Calculated properties

Compound, Symmetry, System, Functional, Remark, Calculated band gap Eg [eV], experimental value
BeZnSe2, R-3m, -, HISS, doubtful, 0.50, -
LaYInAl, "F-43m, #216", -, DFT-r2SCAN, -, 0.00, -
MgZnO2, "P3m1, #156", "biaxial ε∥ = +2%, (0001) plane", DFT-HSE06, -, 3.36, "MgZnO2 (alloy, P63mc): band gap = 4.5 eV (film)"
Cd3Zn3S2Te4, "P3m1, #156", shear strain of +3.38% between the [1-100] and [0001] directions, DFT-HSE06, -, 0.91, -
Zn7S6Te, "Imm2, #44", -, DD-PBE0, -, 1.92, -
SrMg2As2, I4/mmm, -, DFT-HSE06, -, 1.02, -
ScAgSSe, "R-3m, #166", -, DFT-r2SCAN, -, 1.63, -
V5Mo2, "I4/mmm, #139", -, DFT-HSE06, -, 0.00, -
Sn2HfGeN4, Cm, +3% uniaxial strain along [010], TASK, -, 2.09, -
GaAlBSb3, Imm2, -, DFT-HSE06, -, 0.62, -
Lu2AlSn3O6, "C2/m, #12", in the Lu2ScSn3O6 lattice, HISS, -, 0.00, -
CaYCu2Ge2, "P-3m1, #164", -, DFT (LDA), -, 0.00, -